DFT results

hexagonal GaAl2N3 (space group P6_3mc, no. 186); PBEsol; ΔHf -1.2 eV atom⁻¹
Ge3S2Se (space group P-3m1); LDA; lowest Γ-point phonon frequency excluding acoustic modes (imaginary reported as negative) -70.78 cm⁻¹
w-boron nitride, +1.5% strain along [0001], no Poisson relaxation; PBEsol; low-frequency dielectric constant 7 [expt.: unstrained BN (cubic): static permittivity 7.1 (polycrystal, 298 K, hot-pressed compact of crystallites, infrared reflectivity oscillator analysis)]
monoclinic Hf2TiGeSi4 (space group Pm, no. 6), uniaxial [010] strain of +2.4%; PBE; longest Hf–X distance (X = first-shell neighbor) 3.127 Å; avg. transverse strain εT -0.735 %
orthorhombic AlW7 (space group Cmmm, no. 65); GFN1-xTB (tight binding); cell volume per atom 17 Å³ per atom
TaTe4 (space group P4/mcc); PBE; cell volume per atom 31 Å³ per atom [expt.: TaTe4 (P4cc): volume 28.89 Å³/atom (diffraction)]
InGa3AlPAs4 (space group Cm); HSE06@PBE; theoretical Eg^dir 1.273 eV
SnSiS2Se2, atomically thin sheet; HSE06@PBE; theoretical Eg^dir 1.443 eV
hexagonal Ta4WN5 (space group P-6m2, no. 187), uniaxial [0001] strain of -2%; LAK; density of states within about 0.2 eV of the Fermi energy 0.188 states/eV per atom
cubic barium dichloride (space group Fm-3m, no. 225), uniaxial [001] strain of -1.5%; LDA; directional harmonic mean hole mass ⟨1/mh*⟩⁻¹ 1.015 mₑ; strain energy 1.043 meV per atom; axial stress under uniaxial loading (tensile positive) -0.708 GPa
monoclinic InGaAlN3 (space group Cc, no. 9), (100) in-plane biaxial strain of +2.4%, no out-of-plane cell relaxation; PBEsol; ⟨dNN⟩ 1.971 Å; minimum distance from N to its nearest neighbors 1.914 Å; longest N–X distance (X = first-shell neighbor) 2.199 Å
hcp copper, biaxially strained by +1% in the (11-20) plane; MEAM (force field); strain energy 1.680 meV per atom; half-trace of the in-plane stress tensor (compression negative) 2.282 GPa
Ba2BiTaO6 (space group C2/m), +0.5% biaxial strain in the (001) plane; PBEsol; cell volume per atom 16 Å³ per atom
tetragonal scandium orthotantalate (space group P-4m2, no. 115); GW (G0W0 from PBE); theoretical band gap 4.0 eV
Ni8In3Bi (space group P-6m2), at 3 GPa; PBE; density of states within about 0.4 eV of the Fermi energy 0.722 states/eV per atom
β-tritin tetranitride; PET-MAD-S 1.6 (machine-learned potential); cell volume per atom 17 Å³ per atom
orthorhombic Ag2ClI (space group Amm2, no. 38); rVV10; D_calc 6.209 g cm⁻³; ⟨dNN⟩ 2.916 Å; a 4.088 Å; lattice parameter b 3.977 Å; unit cell dimension c 12.44 Å; mean distance between the Ag site and its first-shell neighbors 3.114 Å
GaTe, sheet; PBEsol; lowest Γ-point phonon frequency excluding acoustic modes (imaginary reported as negative) 43.47 cm⁻¹
monoclinic Cd6Se5Te (space group Cm, no. 8); GLLB-SC; theoretical band gap 1.0 eV
Li2Ca2AsSb (space group P4mm); PBE; ΔHf -0.7 eV atom⁻¹
rhombohedral Sc3In2N5 (space group R-3m, no. 166), (0001) in-plane biaxial strain of +2.4%, no out-of-plane cell relaxation; PBEsol; ⟨dNN⟩ 2.292 Å; minimum distance from N to its nearest neighbors 2.272 Å; longest N–X distance (X = first-shell neighbor) 2.352 Å
cubic Pb2FeNbO6 (space group Fm-3m, no. 225), FM spin arrangement; PBEsol; theoretical band gap 0.0 eV [expt.: PbFe0.5Nb0.5O3 (perovskite, Cm): band gap 2.67 eV (ceramic)]
cattierite (cobalt disulphide), spin-unpolarized; PBE (remark: doubtful: it includes the strain energy of another functional's geometry); total energy with respect to the ferromagnetically initialised solution 32.10 meV per Co atom
hexagonal NbWO4 (space group P-6m2, no. 187); vdW-DF-cx (remark: doubtful: it includes the strain energy of another functional's geometry); ΔHf -2.3 eV atom⁻¹